Calculated properties

formula  symmetry  system  theory  volume [Å³/atom]  experimental value
TiTaW₂  P4/mmm  -  PBEsol  16.1  -
ordered InTe₀.₅S₀.₅  Fmmm  -  PET-MAD-S 1.6 (machine-learned potential)  30.0  -
ZrPtSe4  P2/c  +1% biaxial strain in the (100) plane  PBE+D3(BJ)  22.8  -
fluorite-type Al₂Cu  Fm3̄m  -1.5% biaxial strain in the (001) plane  EAM (force field)  14.9  unstrained Al2Cu (I4/mcm): volume 14.96 Å³/atom (diffraction)
ordered CuGa₀.₅Al₀.₅O₂  P3̄m1  -  PBE  10.8  -
InN  P6₃/mmc  -  PBEsol  12.9  InN (P63mc): volume 15.39 Å³/atom (diffraction)
LaBi3O8  Cm  -  PBEsol  14.9  -
Cd₃In  R3̄m  -  PBE  23.8  -